Calculated properties

Si3N4, (0001) film, about 7 Å thick, with P for the outermost N by revPBE+D3(BJ) => calculated minimum direct band gap 1.611 eV
Ag, (0001) film, about 7 Å thick, with Au for the outermost Ag by PBEsol+D3(BJ) => density of states within about 0.2 eV of the Fermi energy 0.307 states/eV per atom
rutile MgF2 (space group No. 136), (001) surface plane, 7.7 Å film by HSE06@PBE => calculated minimum direct band gap 8.112 eV; vs observed: bulk MgF2 (P42/mnm): band gap 12.4 eV (reflectance)
GeSi9 (space group No. 160), Ga on the Si site (Ga(Si)) (site 5 of 9), 1 in 36 by PBEsol0 => calculated electronic gap between occupied and empty levels 0.000 eV